Simulation summary

Al4 Pd2 Sc3 in P$\bar{6}$, on the lattice of Sc3Pd2In4
functional: HISS+SOC
computed band gap: 0.00 eV

Rb2Na3Br5 in C2/m, -0.5% uniaxial strain along [001]
functional: PET-OMat-S+D3(BJ) (machine-learned potential)
volume: 31.9 Å^3/atom

Be1 Mg1 O2 in I$\bar{4}$2d
functional: DFT-r2SCAN
hole effective mass (harmonic mean over directions): 1.124 m_e
Voigt–Reuss–Hill shear modulus: 75.67 GPa
Young's modulus E in the Hill approximation: 196.8 GPa
elastic stiffness coefficient c$_{11}$: 265.0 GPa
elastic stiffness coefficient c$_{12}$: 123.5 GPa

C18H12F4 in P-1, +2% uniaxial strain along [010], other dimensions held
functional: rVV10
remark: doubtful
hole effective mass (harmonic mean over directions): 0.597 m_e

Cs2 La2 Se3 Te1 in P3m1, +2% biaxial strain in the (11-20) plane
functional: SevenNet-0+D3(BJ) (machine-learned potential)
energy relative to the unstrained structure: 4.346 meV per atom
average in-plane stress (tensile positive): 0.944 GPa

Sn2 Y1 Zn2 in P4/nmm
functional: DFT-PBEsol
mass per unit volume: 6.904 g/cc
mean nearest-neighbor separation: 2.754 Å
a: 4.406 Å
lattice constant c: 11.33 Å
Zn-site bond distance averaged over the first neighbor shell: 2.687 Å

B4 C1 Cl6 O1 in R3m, at 1 GPa
functional: r2SCAN+D3(BJ)-ATM
remark: doubtful
m$_e$*: 1.95 m_e

Be1 Cd3 S2 Te2 in Pm
functional: DFT-HSE06
computed band gap: 1.28 eV

Sb2 Sn1 Te4 in R$\bar{3}$m, -1.5% uniaxial strain along [1-100]
functional: rev-vdW-DF2
energy relative to the unstrained structure: 1.159 meV per atom
uniaxial stress σ (positive in tension): -0.753 GPa

Ca1 Co7 O12 in Im$\bar{3}$
functional: PET-OMat-S (machine-learned potential)
remark: not the ground state
longitudinal sound velocity v$_l$ (polycrystalline): 7.040 km/s
polycrystalline shear wave velocity: 3.685 km/s
Debye characteristic temperature from elastic data: 585.1 K

Hf1 In3 Rh8 in P3m1, on the lattice of Cd3HfRh8
functional: DFT (LDA)
mean density of states in a window of roughly ±0.4 eV centred on E$_F$: 0.902 states/eV per atom

beta-silicon nitride, -1.6% uniaxial strain along [0001]
functional: DFT-PBEsol
wavenumber of the lowest-lying optical phonon at the Brillouin zone centre (negative if imaginary): 177.5 1/cm
⟨ε$_∞$⟩: 4.295
long-wavelength index of refraction (isotropic average): 2.072
birefringence n$_∥$ − n$_⊥$ relative to the optic axis: 0.007
experimental value: Si3N4 (β, P63/m): refractive index 2.05 (at 589 nm, least principal value, depends strongly on additives or impurities); unstrained Si3N4 (P63/m): electronic permittivity 4